Simulation summary

Task: estimate the DFT-PBEsol result for In2SnCl4 in C2/m.
Answer: density 3.523 g/cc, nearest-neighbor distance averaged over all atoms 2.863 Å, a-axis lattice constant 15.69 Å, cell parameter along the b axis 4.083 Å, lattice parameter c 8.421 Å and ∠(a, c) of the conventional cell 121.1 deg

Experiment gives Ar (Fm-3m) a shear modulus of 1 GPa (solid, 76.8 K, Hill average of single-crystal elastic constants), a Young's modulus of 3.5 GPa (solid, 0 K), a C11 of 2.38 GPa (solid, single crystal, 82.3 K, Brillouin scattering) and a C12 of 2.39 GPa (fcc, 10 K).
Q: What does DFT (LDA) give for face-centered cubic Ar?
A: The harmonic average of the effective mass of holes over crystal directions is 1.834 m0, the modulus of rigidity (Hill average) is 3.29 GPa, the isotropic Young's modulus in the Voigt–Reuss–Hill (VRH) scheme is 8.56 GPa, the single-crystal elastic constant C11 is 9.80 GPa and the single-crystal elastic constant C12 is 5.90 GPa.

Task: estimate the revPBE0 result for RbFeO6I in P312, trigonal (at 5 GPa).
Answer: computed band gap 3.99 eV

Task: estimate the DFT-PBEsol result for B8N2AsP3Sb2 in C2, monoclinic.
Answer: cell volume per atom 11.3 Å3/atom

Q: What does DFT (r2SCAN) give for Ni2VTaO6 in R3, rhombohedral (remark: doubtful)?
A: The me* is 8.00 m0.

Q: What does DFT (LDA) give for Ru2CoNiAl4 in P4mm?
A: The cell volume per atom is 12.1 Å3/atom.

Task: estimate the EAM (force field) result for TiCo2PtAl2 in Amm2, orthorhombic (remark: doubtful: it relaxed to a cell whose proportions differ from the given one's by over 8%).
Answer: lowest optical phonon frequency at Γ (imaginary shown as negative) -74.71 cm^-1

Q: What does r²SCAN+D3(BJ) give for MgCdPb2O4 in Pmm2?
A: The absorption edge at α = 10 μm⁻¹ is 2.390 eV, the optical reflectance for 589 nm light is 22.55 %, the n at 589 nm is 2.808, the optical extinction coefficient at a wavelength of 589 nm is 0.012, the n at 193 nm is 1.876 and the optical extinction coefficient at a wavelength of 193 nm is 1.364.

Q: What does DFT (r2SCAN) give for Pd8Ag in I4/mmm, tetragonal ((001)-plane biaxial strain: +2.4%)?
A: The cell volume per atom is 15.4 Å3/atom.

In experiments on unstrained C6H8N10O10 (P-1), the volume is 10.11 Å³/atom (173 K, diffraction).
Task: estimate the HSE06+D3 result for C6H8N10O10 in P-1 (+1% biaxial strain in the (001) plane).
Answer: cell volume per atom 10.2 Å3/atom

Q: What does EAM (force field) give for CoPd4Ni2Ag in P4mm, tetragonal?
A: The lowest optical phonon frequency at Γ (imaginary shown as negative) is 53.65 cm^-1.

Q: What does DFT (r2SCAN) give for MgNi4Zn3 in P4/mmm, tetragonal?
A: The single-crystal elastic constant C33 is 170.8 GPa, the single-crystal elastic constant C44 is 115.4 GPa, the Poisson's ratio νH in the Hill approximation is 0.302, the longitudinal wave velocity of the polycrystalline aggregate is 5.476 km/s, the transverse sound velocity vt of the polycrystalline aggregate is 2.914 km/s and the Debye temperature ΘD from the average sound velocity is 423.6 K.